Simulation summary

FeNiSi4 (#141)
functional: r2SCAN meta-GGA
magnetic moment per atom: 0.0 μB/atom

Fe2MnSi (#40)
functional: r2SCAN meta-GGA
magnetic moment per atom: 1.9 μB/atom
experiment: Fe2MnSi (Fm-3m): saturation moment per atom 0.625 μB (isothermal magnetization at 100 K)

NaFe10Co12Bi2 (#47)
functional: r2SCAN meta-GGA
remark: the magnetic order is undecided
magnetic moment per atom: 2.0 μB/atom

CdAl4B7 (#164)
functional: r2SCAN meta-GGA
magnetic moment per atom: 0.0 μB/atom

Ca3MgAl8 (#115)
functional: r2SCAN meta-GGA
magnetic moment per atom: 0.0 μB/atom

Ru4ZnSi3 (#229)
functional: r2SCAN meta-GGA
magnetic moment per atom: 0.0 μB/atom

Be2SiO4 (Cc)
functional: HSE06 hybrid DFT
magnetic moment per atom: 0.0 μB/atom

Ni3Cu2Pb (#129)
functional: r2SCAN meta-GGA
remark: the magnetic order is undecided
magnetic moment per atom: 0.3 μB/atom

Rb3Mg2ZnAs3 (Pmmn)
functional: HSE06+D3
magnetic moment per atom: 0.0 μB/atom

ZrNb2C2 (Immm)
functional: r2SCAN meta-GGA
magnetic moment per atom: 0.0 μB/atom

Ta4VSb11O32 (#1)
functional: r2SCAN meta-GGA
magnetic moment per atom: 0.0 μB/atom

AgAu3V4O16 (P-1)
functional: r2SCAN meta-GGA
magnetic moment per atom: 0.0 μB/atom